Simulation summary

Br-loss channel forming PdO⁻ in DEA to gaseous PdOBr / r2SCAN-D4//ωB97X-D3(BJ) (remark: not checked against measurements) / thermochemical threshold energy at 0 K 1.23 eV
bare (0001) face of ruthenium, reaction [C6H13S]* + Ru(tmm)(CO)3 → [C6H13S]Ru(tmm)(CO)2* + CO (Ru(tmm)(CO)3 = tricarbonyl(trimethylenemethane)ruthenium) at a full inhibitor layer of hexanethiol (bound by HexSH → C6H13S* + ½ H2; 5.7 per nm²), in-plane cell area 1.57 nm² / r2SCAN+rVV10 (remark: not checked against measurements; a higher saddle may lie on the way; from a constrained structure, not a true saddle) / transition-state energy (relative to the separated reactants) 2.10 eV / activation barrier (from the adsorbed state) 2.42 eV
amorphous In-Zn oxide (In:Zn = 1:3), In atom (bonded to 6 O; 2.21 Å from the defect) at an O vacancy (charge +2; the missing O was bonded to 4 In; nearest metals In at 2.2 Å, In at 2.5 Å, In at 2.6 Å, In at 2.6 Å and Zn at 2.9 Å) / r²SCAN (remark: not checked against measurements; a learned potential made the glass; without the cell's charged background, about 0.2 eV higher per unit of positive charge; with the core hole its sign may differ) / initial-state In 1s binding-energy shift (relative to its element's mean in the defect-free film) 0.10 eV / initial-state In 1s binding-energy shift (relative to the same atom without the defect) 0.38 eV
gas-phase reaction Hf(NMe2)2(OiPr)2 → Hf(NMe2)(OiPr)2 + NMe2 / CCSD(T)//PBE0-D3(BJ) (remark: not checked against measurements) / bond dissociation enthalpy at 298 K 383.9 kJ/mol
CoSi2 [Fm-3m], (110) surface / RPBE//rev-vdW-DF2 (remark: not checked against measurements) / work function 4.81 eV; vs lab value: CoSi2 (Fm-3m): work function = 4.77 eV (photoemission in ultrahigh vacuum)
diamond-cubic germanium [Fd-3m], Ge_{i}, M_tot = 0 μ_B at q = +2, M_tot = 1 μ_B at q = +1 / HISS (remark: one charge is never the lowest (negative U); such values missed their lab check) / relaxation energy (charge +2, from the geometry of charge +1) 1.07 eV
vacancy-compensated Mg-doped Pca2₁ ZrO2, Mg on 3.12% of cation sites and vacancies on 1.56% of O sites, (111) layer biaxially strained by +2%, one Zr31MgO63 quasirandom cell, no configurational averaging / r2SCAN+rVV10 (remark: not checked against measurements) / mean static permittivity (at fixed strain) 28.0 / static permittivity normal to the film (at fixed strain) 27.5 / mean optical permittivity 4.97 / static permittivity along the long axis a (at fixed strain) 22.1 / static permittivity along b (at fixed strain) 29.9 / static permittivity along the polar axis c (at fixed strain) 31.9
bare W(110), tricarbonyl(trimethylenemethane)ruthenium adsorbed on a full inhibitor layer of (dimethylamino)trimethylsilane (bound by SiMe3(NMe2) → SiC5H14N* + ½ H2; 2.0 per nm²), 1.48 nm² cell / optB88-vdW//r2SCAN+rVV10 (remark: not checked against measurements; it binds more strongly between the inhibitors) / molecular adsorption energy (negative if bound) -0.52 eV